Computed values

r2SCAN + T-matrix and Boltzmann transport gives Ga-site Pb in zincblende GaAs in F-43m, no. 216 (charge state +1, free-carrier scattering neglected) (remark: this method missed its lab check on dopants that give free carriers; the defect's scattering is probably a little low) a κph (T = 300 K, n_def = 1 × 10¹⁷ cm⁻³) of 42.5 W m⁻¹ K⁻¹, a κ_lat(300 K) at a defect concentration of 1×10¹⁸ cm⁻³ of 41.5 W m⁻¹ K⁻¹, a κph (T = 300 K, n_def = 1 × 10¹⁹ cm⁻³) of 36.5 W m⁻¹ K⁻¹, a lattice heat conductivity for 1 × 10²⁰ defects per cubic centimetre at 300 K of 24.0 W m⁻¹ K⁻¹ and a κL at 300 K with 1 × 10²¹ defects/cm³ of 9.92 W m⁻¹ K⁻¹.
PBE0-D3(BJ)//ωB97X-D3(BJ) predicts that the gas-phase silylation Ni(CH2CHCH2)Cp + SiH2Cl2 → Ni(SiHCl2)Cp + CH3CHCH2 (remark: not checked against measurements; part of the path wasn't followed, so the barrier may be higher) has an activation enthalpy at 298 K relative to the separated reactants on the singlet surface of 44.4 kJ mol⁻¹.
rev-vdW-DF2 gives C₂H₂/CoSi₂(111), clean surface, Si-Co-Si trilayer termination (adsorbed without dissociation, 0.91/nm²) (remark: not checked against measurements) an energy of adsorption, negative when adsorption is favorable of -2.59 eV.
HSE06 on r2SCAN geometries predicts that a Ga atom (bonded to 4 O at 1.82 to 1.88 Å) (the highest in coupling of 3 such) in amorphous InGaZnO4 of low density (4.75 g/cm³) (defect-free, quenched sample 2) (remark: such values missed their lab check; a learned potential made the glass) has a C_Q (e²qQ/h) of ⁷¹Ga of 13.9 MHz.
ωB97M-V/C-PCM//B3LYP-D4 gives the aqueous cleavage of the Si-O bond of Si(OSi(OH)3)2(OH)-OSi(OH)3 (a cluster model of SiO2) by acid hydrolysis with H3O⁺ (3 further explicit waters, etchant at 1 mol/L, associative path) (remark: this method missed its lab check; the change with temperature is unreliable; probably too high, as the hydronium must stay beside the bond) a base-10 logarithm of the per-bond Eyring rate in s⁻¹ at 80 °C and an etchant concentration of 1 mol L⁻¹ of -3.8 and a base-10 logarithm of the per-bond Eyring rate in s⁻¹ at 160 °C and an etchant concentration of 1 mol L⁻¹ of -2.9.
RPBE on rescaled rev-vdW-DF2 geometries predicts that Ge in place of one Rh atom 0.5 Å below the Si-terminated MnP-type RhSi(011) surface (axes b < a < c, Ge relaxes off the site) (remark: the same calculation in rev-vdW-DF2 missed its lab check on pure metals; metastable, as the impurity lies lower away from the site; reference state: a whole plane shifted sideways, so it may depend on the slab's size; reference state: metastable, as a structure with a displaced host atom lies lower) has an E_segr from a like site at 3.3 Å depth to this site (negative if exothermic) of -1.05 eV.
r2SCAN+rVV10 gives one Fe atom on free-standing monolayer 1H-WS2 with one S vacancy in the upper face (where it lands from below) a q_Bader(Fe) of 0.75 e, a local magnetic moment on the Fe atom from Hirshfeld partitioning of 2.70 μ_B, a total magnetic moment of 2 μ_B, a distance of closest approach between Fe and S atoms of 2.24 angstrom and a distance of closest approach between Fe and W atoms of 2.79 angstrom.
PBE0-D3(BJ)//ωB97X-D3(BJ) predicts that the gas-phase dissociative electron attachment e⁻ + C2F6 → C2F5 + F⁻ (parent molecule: hexafluoroethane) (remark: not checked against measurements) has a thermodynamic threshold energy at 0 K of 1.96 eV.
DFT (r2SCAN) predicts that SrAl2Ge2 in P-3m1 has an a of 4.226 angstrom and a cell parameter along the c axis of 7.473 angstrom. When it is measured, a = 4.225, c = 7.448 Å (trigonal CaAl2Si2-type, 300 K, powder X-ray diffraction).
ωB97X-D3(BJ) predicts that gaseous CHF2OCH3⁺ (doublet, cation of: difluoromethyl methyl ether) has a net charge on the CH₃ group from Hirshfeld population analysis of 0.50 e, a charge on the O atom from Hirshfeld population analysis (HPA) of 0.10 e, a net charge on the CH group from Hirshfeld population analysis of 0.41 e, a Hirshfeld atomic charge of each F of 0.00 e, a Hirshfeld spin on the CH₃ unit of 0.32 and an unpaired spin population on oxygen from Hirshfeld analysis of 0.64.
hybrid DFT (HSE06) predicts that wurtzite AlN with substitutional Ti (4.17% of cations) and substitutional C (4.17% of anions) (zero pressure, one Al₄₆Ti₂C₂N₄₆ SQS, single-domain state) (remark: not checked against measurements) has a piezoelectric modulus e33 of 1.58 C m⁻², a piezoelectric modulus e31 of -0.58 C m⁻², a piezoelectric modulus e15 of -0.28 C m⁻² and a piezoelectric modulus e31,f of a laterally clamped film of -1.07 C m⁻².
optB88-vdW//rev-vdW-DF2 gives CH₃CH on the Si-terminated (10-12) surface of TaSi₂ (remark: the same calculation in rev-vdW-DF2 missed its lab check) a ΔE_form (ref. CH₄(g) and H₂(g)) of 1.16 eV.
HSE06-D3(BJ)//r2SCAN+rVV10 gives the reaction H* + Br* → HBr(g) (recombinative desorption) at neighbouring atoms of two dimers in one row (Si-H and Ge-Br) on H-terminated Si(001)-(2×1) except at the reaction site (slab model with a 2.36 nm² lateral cell) (remark: not checked against measurements) a net reaction energy to the desorbed, separated products of 2.93 eV.
DFT (r2SCAN) gives a Zn atom (bonded to 4 O; 3.44 Å from the defect) at an O vacancy holding one H (charge -1; as H on metal; the missing O was bonded to 4 Zn; nearest metals Zn at 1.9 Å, Zn at 2.1 Å, Zn at 2.1 Å, Zn at 2.8 Å and Zn at 3.0 Å) in a-In–Ga–Zn–O with cation ratio In:Ga:Zn = 1:1:4 (remark: such values missed their lab check; a learned potential made the glass; it may ionize in a larger cell; metals trap two of the electrons, and in HSE06 such forms are almost never as stable as charge +1) a C_Q(⁶⁷Zn) of 24.3 MHz and an electric-field-gradient (EFG) asymmetry η of 0.74.
r2SCAN+rVV10 gives the reaction C6H6 → C6H5* + H* (by C-H scission, on the surface's metal atoms) on clean TiN(100) surface (1.16 nm² of surface per supercell) (remark: this method missed its lab check on barriers; its electronic state is in doubt) an activation barrier from the adsorbed state of 1.88 eV and an ETS relative to the separated reactants of 1.09 eV.
PBE0-D3(BJ) gives the gas-phase reaction Ge(NEt2)4 + H2O → Ge(NEt2)3(OH) + HNEt2 (remark: not checked against measurements; the barrier from the reactants' complex may be much higher) a one-step activation enthalpy at 298 K relative to the separated reactants of 74.9 kJ mol⁻¹ and an activation entropy ΔS‡ at 298 K and 1 bar, elementary step, referenced to the isolated reactants of -181 J/(mol K).
r2SCAN+rVV10 predicts that parallel-stacked bilayer WS₂ along the AbA BcB → AbA CaC sliding path (biaxial strain ε = -2%, site order: bottom to top, uppercase = anion) (remark: not checked against measurements) has a maximum interlayer shear stress of 425 MPa, a monolayer 2D elastic constant C11 of 183.8 N/m and a monolayer 2D elastic constant C12 of 39.7 N/m.
HSE06+rVV10 on r2SCAN+rVV10 geometries gives one Sn atom on free-standing pristine monolayer 1T-HfSe2 (where it lands, in a periodic sheet of 48 atoms) (remark: the spin state depends on the k-mesh) an absolute HOMO level on the vacuum scale, atom side of -4.65 eV and a LUMO energy referenced to vacuum at the atom-bearing face of -4.42 eV.
DFT (r2SCAN) gives an O atom (bonded to 1 In, 1 Ga and 2 Zn; 3.14 Å from the defect) at interstitial H (charge -1; as H on metal; nearest metals Zn at 1.6 Å, Ga at 2.6 Å, Ga at 2.7 Å, Ga at 3.1 Å and Ga at 3.1 Å) in amorphous In-Ga-Zn oxide (In:Ga:Zn = 2:3:1) (remark: such values missed their lab check; a learned potential made the glass; usually not the lowest form at this charge) an electric quadrupole coupling constant C_Q of the O-17 nucleus of 2.71 MHz and an electric-field-gradient (EFG) asymmetry η of 0.73.
scalar-relativistic PBE0 predicts that a free pair of neutral sulfur and antimony atoms (lowest electronic state found, relative to the separated-atom limit) (remark: not checked against measurements) has an interaction energy ΔE_int at 2 Å of -2.844 eV and an interaction energy ΔE_int at 2.2 Å of -3.519 eV.
ωB97M-V//ωB97X-D3(BJ) predicts that gaseous LaCl2(OH2) (name: aquadichlorolanthanum) (remark: not checked against measurements) has an adiabatic IP of 5.22 eV.
RPBE//r2SCAN+rVV10 predicts that the reaction Ge (adatom) + Si (top layer) → Ge (top layer) + Si (adatom) (an adatom's exchange into the top layer) on clean Si0.75Ge0.25(001)-2×1, strained to the lattice of Si (−1.0%) (2.36 nm² cell) (remark: not checked against measurements; a spin crossing wasn't calculated; one random arrangement of the alloy) has an activation energy of 1.23 eV and an activation energy for the back reaction of 0.91 eV.
PBEsol ΔSCF on r2SCAN+rVV10 geometries predicts that an N atom (in H3N2; bonded to H and N, and to 2 Mo of the surface) of the adsorbed product of the step N2H4 → NHNH2* + H* (N2H4 dissociates at a bond to H) on Mo(110)-(2×1) with 0.5 ML of O in threefold hollow sites (coverage = 0.89/nm2) (remark: not checked against measurements; the product may have lower forms) has an EB(N 1s) + Φ(adsorbate-free surface) − EB(N 1s, N bonded to 2 H and N in N₂H₄ gas) of -1.46 eV.
ωB97X-D3(BJ) predicts that gaseous TiF2(NMe2) (name: (dimethylamido)difluorotitanium) has a charge on the Ti atom from Hirshfeld population analysis (HPA) of 0.63 e, a Hirshfeld atomic charge of each F of -0.28 e, a Hirshfeld partial charge of the N(CH3)2 ligand of -0.07 e, an unpaired spin population on titanium from Hirshfeld analysis of 1.00, a Hirshfeld spin population on each F atom of 0.00 and a dimethylamido ligand spin population from Hirshfeld analysis of -0.01.